First-principles data

Task: estimate the GGA-PBEsol result for hexagonal KLiTe2 (P63/mmc, #194) (at 6 GPa).
Answer: lattice constant a 4.430 Å, lattice constant c 12.85 Å, density 4.583 g/cm³, mean distance to the nearest neighbour 2.873 Å, shortest distance from Li to its first shell of neighbours 2.896 Å and longest distance from Li to its first shell of neighbours 2.896 Å

Task: estimate the rSCAN result for rhombohedral YAlO3 (R3m, #160).
Answer: electron effective mass 0.71 electron masses

Task: estimate the PBE+D3(BJ) result for monoclinic NbW3S7Se (Pm, #6) (-2% uniaxial strain along [100]).
Answer: density of states within about 0.4 eV of the Fermi level 0.236 states/eV per atom, energy relative to the unstrained cell 5.100 meV/atom and uniaxial stress, positive in tension -4.492 GPa

Q: What does PET-OMat-S (machine-learned potential) give for tetragonal Ba2AlVSe6 (P4/mmm, #123)?
A: The formation energy is -1.07 eV per atom.

Q: What does GGA-PBE give for hexagonal diamond Si?
A: The volume is 20.4 Å³ per atom.
When Si (Fd-3m) is measured, the volume is 20.02 Å³/atom (298 K, diffraction).

Task: estimate the PBE+D3(BJ) result for trigonal LaAlTe3 (P3m1, #156).
Answer: elastic constant C13 18.68 GPa, elastic constant C33 42.65 GPa, elastic constant C44 12.74 GPa and Poisson's ratio (Hill average) 0.297

Task: estimate the PBE+D3 result for tetragonal Al2AsSb (P-4m2, #115).
Answer: hole mass (harmonic mean over directions) 0.187 m_e, shear modulus (Hill average) 35.13 GPa, Young's modulus (Hill average) 88.04 GPa, elastic constant C11 112.5 GPa and elastic constant C12 22.23 GPa

Task: estimate the GGA-PBEsol result for tetragonal Sr2VMnO6 (P4/mmm, #123).
Answer: density 5.677 g/cm³, mean distance to the nearest neighbour 2.043 Å, lattice constant a 3.829 Å, lattice constant c 7.526 Å and mean distance from the V site to its 6 nearest neighbours 1.898 Å

Q: What does PET-OMAD-S (machine-learned potential) give for zinc-blende HgTe (on the lattice of CdTe) (remark: without LO-TO splitting)?
A: The highest zone-center phonon is 112 cm⁻¹.
In the lab, HgTe (zinc blende, F-43m) shows a highest zone-centre phonon of 116 cm⁻¹ (film, 1.5 K, resonant Raman scattering).

Task: estimate the GW (G₀W₀@PBE) result for AlN (Fm-3m) (-4.5% biaxial strain in the (110) plane, other dimensions held).
Answer: calculated smallest direct gap 8.171 eV
In the lab, AlN (F-43m) shows a smallest direct gap of 5.93 eV (film, spectroscopic ellipsometry).

Task: estimate the GGA-PBEsol result for tetragonal CdF2 (P42/mnm, #136) (-1.2% biaxial strain in the (001) plane).
Answer: strain normal to the (001) plane 1.217 %

Q: What does WC give for matlockite (PbFCl) (P4/nmm, #129)?
A: The electron effective mass is 0.42 electron masses.

Task: estimate the Stillinger-Weber (force field) result for ZnTe.
Answer: volume 28.4 Å³ per atom
Experimentally, it has a volume of 28.22 Å³/atom (diffraction).

Task: estimate the DFT-LDA result for orthorhombic InAl2As2Sb (Imm2, #44) (+1.6% uniaxial strain along [010], other dimensions held).
Answer: calculated band gap 0.51 eV

Q: What does GGA-PBE give for Mg5ZnO6 (P31m) (+2.25% shear strain between [11-20] and [0001])?
A: The mean distance to the nearest neighbour is 1.987 Å, the shortest distance from Mg to its first shell of neighbours is 1.981 Å and the longest distance from Mg to its first shell of neighbours is 2.004 Å.

Task: estimate the PBE+D3(BJ) result for monoclinic P2Se3 (P21/c, #14) (+1.2% uniaxial strain along [100]).
Answer: calculated band gap 0.76 eV

Q: What does PET-OMat-S (machine-learned potential) give for Ru3Ir2NiCu2 (C222)?
A: The volume is 13.2 Å³ per atom.

Task: estimate the PET-OMat-S (machine-learned potential) result for Ru2Co2PdNi3 (Pmm2).
Answer: volume 12.3 Å³ per atom

Q: What does r²SCAN give for monoclinic TaNb5Mo6Al4 (C2, #5)?
A: The formation energy is -0.26 eV per atom.

Task: estimate the PET-MAD-S 1.6+D3(BJ) (machine-learned potential) result for a sheet of ZrSnS4 (+0.75% uniaxial strain in its plane, at right angles to a shortest lattice vector).
Answer: energy relative to the unstrained cell 0.355 meV/atom and uniaxial stress, positive in tension 0.416 N/m

Q: What does PET-OMat-S (machine-learned potential) give for tetragonal IrCu2 (I4/mmm, #139) (remark: without LO-TO splitting)?
A: The highest zone-center phonon is 237 cm⁻¹.

Task: estimate the r²SCAN result for orthorhombic MgZnO2 (Cmmm, #65) (-0.8% biaxial strain in the (001) plane).
Answer: energy relative to the unstrained cell 0.664 meV/atom and mean in-plane stress, positive in tension -1.040 GPa

Task: estimate the GGA-PBE result for rhombohedral Fe3GaO6 (R3, #146) (+1% biaxial strain in the (0001) plane, other dimensions held).
Answer: magnetic moment 0.50 μB per atom

Task: estimate the GGA-PBEsol result for KLiO8I2 (R-3m).
Answer: volume 16.0 Å³ per atom